DFT results

Within DFT (PBEsol), Ni3ZnC in Pm-3m is found to have an atomic volume of 10 A^3/atom.
Within HSE12s, CaY2AlO in P4/mmm is found to have an atomic volume of 21 A^3/atom.
Within HSE12s, SrGaN in P4/nmm is found to have an atomic volume of 19 A^3/atom.
HfPtSe3Te in P3m1 was studied in r2SCAN+rVV10, where its atomic volume equals 25 A^3/atom.
Within PET-MAD-S 1.6 (machine-learned potential), CuAgGeS2Te in Cm (+1.5% biaxial strain in the (010) plane) is found to have an atomic volume of 23 A^3/atom.
Within GFN1-xTB (tight binding), B2NP in P-4m2 is found to have an atomic volume of 9 A^3/atom.
PtSe2Cl6 in P-1 was studied in HSE06+D3(BJ), where its atomic volume equals 26 A^3/atom.
Within r2SCAN+rVV10, HgZn3S4 in R3m is found to have an atomic volume of 21 A^3/atom.
zinc blende AlAs (-3% uniaxial strain along [110]) was studied in CHGNet 0.3.0 (machine-learned potential), where its atomic volume equals 23 A^3/atom. When unstrained AlAs (F-43m) is measured, the volume is 22.67 Å³/atom (diffraction).
ScGaAl2N4 in P4mm (at 6 GPa) was studied in r2SCAN meta-GGA, where its atomic volume equals 9 A^3/atom.
Sc3SeP2 in Immm was studied in DFT (PBEsol), where its atomic volume equals 19 A^3/atom.
Ti2SbS in R3m was studied in MACE-MPA-0 (machine-learned potential), where its atomic volume equals 17 A^3/atom.